Computed values

zirconium aluminum carbide (Zr3Al3C5) (P63/mmc, hexagonal), -1.5% [1-100] uniaxial strain
functional: PBE
calculated band gap E_g: 0.00 eV
experiment: unstrained Zr3Al3C5 (P63/mmc): band gap 0 eV (metallic, no gap)

V3PdCu3Zn intermetallic (P4mm, tetragonal)
functional: SCAN
remark: doubtful: it includes the strain energy of another functional's geometry
ΔH_f: -0.07 eV/atom

half-Heusler ScPdSb
functional: revPBE
electron effective mass m*: 0.81 mₑ

TiSi3O8 (C2, monoclinic), pressure: 9 GPa
functional: PBE
calculated band gap E_g: 4.13 eV

ordered NiSi0.25Ge0.75 (Pmn21, orthorhombic)
functional: r2SCAN
DOS near E_F (about ±0.4 eV): 0.288 states/eV per atom

ZnTe (F-43m), +2.4% biaxial strain in the (001) plane
functional: PBE
remark: without LO-TO splitting
highest-frequency Γ mode without LO–TO splitting: 162 1/cm
experiment: unstrained ZnTe (F-43m): highest zone-centre phonon 176.8 cm⁻¹ (inelastic neutron scattering at room temperature)

1T-PtSe2, -2.25% (0001) biaxial strain, out-of-plane dimension fixed
functional: PBE+D3(BJ)
mean NN distance: 2.503 Å
shortest Pt nearest-neighbour distance: 2.503 Å
distance from platinum to the furthest atom in its first coordination sphere: 2.503 Å

hafnium niobium titanium oxide (HfNbTi2O8) (Pmmm, orthorhombic)
functional: vdW-DF-cx
remark: doubtful: the cells may be in different spin or electronic states, so their differences needn't come from the stated change
DOS near E_F (about ±0.4 eV): 0.458 states/eV per atom

PdNi2Sn (Fm-3m)
functional: PET-OMat-S (machine-learned potential)
atomic volume: 14.1 Å³ per atom

Mg3ScAg4 intermetallic (Im-3m, cubic)
functional: optB88-vdW
remark: doubtful: it includes the strain energy of another functional's geometry
ΔH_f: -0.23 eV/atom

lithium niobium oxide (Li7NbO6) (R3, rhombohedral), (0001) in-plane biaxial strain of +1%
functional: PET-OMat-S (machine-learned potential)
strain energy E_s: 0.972 meV atom⁻¹
⟨σ_∥⟩ (tension positive): 1.611 GPa

In2Al3BN6 (P3m1, trigonal)
functional: revPBE
remark: doubtful: the gap is so narrow that the bands may be inverted
directional harmonic mean hole mass ⟨1/m_h*⟩⁻¹: 0.522 mₑ

cesium copper vanadium fluoride (CsCuVF6) (C2/c, monoclinic)
functional: r2SCAN
net spin moment: 0.00 μ_B/atom

titanium niobium oxide (TiNb3O8) (Immm, orthorhombic)
functional: r2SCAN+rVV10
calculated band gap E_g: 0.00 eV

IrCuAl2 intermetallic (Cmmm, orthorhombic)
functional: LAK
DOS near E_F (about ±0.4 eV): 0.360 states/eV per atom

sodium manganese oxide (Na5MnO5) (C2/c, monoclinic), non-spin-polarized
functional: PBEsol
energy difference ΔE with respect to the ferromagnetically initialised state: 808.5 meV per Mn atom